Calculations on ThFe2Co3 in #65 with r²SCAN yield a ΔHf of -0.05 eV/atom.
With vdW-DF3-opt2, we obtain for TmOCl in #166 a ΔHf of -3.38 eV/atom. As measured, it has a formation enthalpy of -994.6 kJ/mol (powder, 298 K, oxide melt drop solution calorimetry).
With r²SCAN, we obtain for Sr3Ga2P4 in #15 a ΔHf of -1.05 eV/atom.
Calculations on Ba2In2O5 in Pbam with HSE06 yield a ΔHf of -2.09 eV/atom.
With r²SCAN, we obtain for RbPt4Si4 in I4/m a ΔHf of -0.72 eV/atom.
With r²SCAN+D4, we obtain for YCl2 in #160 a ΔHf of -2.40 eV/atom.
With r²SCAN+rVV10, we obtain for LiCaN in #62 a ΔHf of -0.81 eV/atom. When it is measured, the formation enthalpy is -0.749 eV/atom (powder, high-temperature oxide melt drop solution calorimetry).
Calculations on DyAl2Si2 in #164 with r²SCAN yield a ΔHf of -0.42 eV/atom.
With r²SCANh, we obtain for Cu2SiTe3 in Cc a ΔHf of -0.16 eV/atom.
Calculations on Ta24W7Bi in #225 with r²SCAN yield a ΔHf of 0.01 eV/atom.
Calculations on LaV3O9 in P21/m with r²SCAN yield a ΔHf of -2.84 eV/atom.
Calculations on La3Co2TlSn6 in #65 with r²SCAN+rVV10 yield a ΔHf of -0.56 eV/atom.